DFT results

| Formula | Symmetry | System | Theory | Remark | Mean atomic volume [A^3/atom] | experiment |
|---|---|---|---|---|---|---|
| hcp La | P6_3/mmc, no. 194 | +2.4% uniaxial strain parallel to [11-20] | PET-MAD-S 1.6 (machine-learned potential) | doubtful: it relaxed to a cell whose proportions differ from the given one's by over 8% | 37.0 | unstrained La (Fm-3m): volume 37.03 Å³/atom (diffraction) |